Simulation summary

At the HSE06 level, MnRh2In (P4/mmm) (+1% biaxial strain in the (001) plane) shows a near-Fermi-level density of states (DOS, window half-width ≈ 0.2 eV) of 0.198 states/eV per atom, a spin polarization near the Fermi level of -15.24 %, a largest atomic spin magnetic moment of 4.329 μ_B, an E(ε) − E(0) of 2.528 meV per atom and a half-trace of the in-plane stress tensor (compression negative) of 2.572 GPa.
According to HSE06+D3(BJ), C10F8 (P2_1/c) has a calculated VBM–CBM gap of 4.01 eV.
According to PBEsol, Ag6PNbS8 (P-4m2) has an average volume per atom of 28.3 Å^3/atom.
At the HSE06 level, Sr2SnH8 (C2/m) (+2% biaxial strain in the (001) plane) shows an average volume per atom of 15.2 Å^3/atom.
According to r2SCAN, stannite Cu2HgSiTe4 (-1% uniaxial strain along [100]) has an E(ε) − E(0) of 0.382 meV per atom and a uniaxial normal stress (compression negative) of -0.411 GPa.
At the PBEsol level, YTlSeTe (P-6m2) shows a Debye temperature derived from elastic moduli of 191.1 K.
According to PBEsol+DMFT, Fe3Co4Si (I4_1/amd) has a largest persistent d-electron local moment in the paramagnet of 2.479 μ_B and a highest instantaneous on-site magnetic moment of the d electrons of 2.709 μ_B.
According to SCAN+rVV10, AgGaS2 (P3m1) (-1.5% uniaxial strain along [11-20]) has an average volume per atom of 19.2 Å^3/atom. As measured, unstrained AgGaS2 (I-42d) has a volume of 21.15 Å³/atom (diffraction).
At the HSE06 level, Cd3BaO4 (Cmmm) (remark: doubtful: it includes the strain energy of another functional's geometry) shows a heat of formation of -1.36 eV atom⁻¹.
According to optPBE-vdW, Nb2Ni (Fmmm) (Fmm2 order) has an average volume per atom of 15.7 Å^3/atom.
According to LDA, YScGa2N4 (I-4m2) has a CBM effective mass of 0.46 m0.
At the GW (G0W0@r2SCAN) level, Al8Sb7As (Fmm2) shows a calculated VBM–CBM gap of 1.79 eV.
According to HSE06, Na2TlNbO4 (I-42m) (+2% biaxial strain in the (110) plane) has a calculated smallest valence-to-conduction band gap at the same k-point of 4.701 eV and a directionally averaged hole effective mass (harmonic mean) of 2.385 m0.
At the HSE06 level, Rb3PoF (Pm-3m) shows an average volume per atom of 35.6 Å^3/atom.
According to LDA, CClN (I4mm) (remark: without LO-TO splitting) has a highest optical phonon frequency at Γ of 2233 1/cm. As measured, CClN (Pmmn) has a highest zone-centre phonon of 2210 cm⁻¹ (polycrystal, 78 K, Raman).
According to PBEsol, PbZrO3 (P21/m) (-1.2% uniaxial strain along [010]) (remark: doubtful) has a directionally averaged hole effective mass (harmonic mean) of 1.632 m0.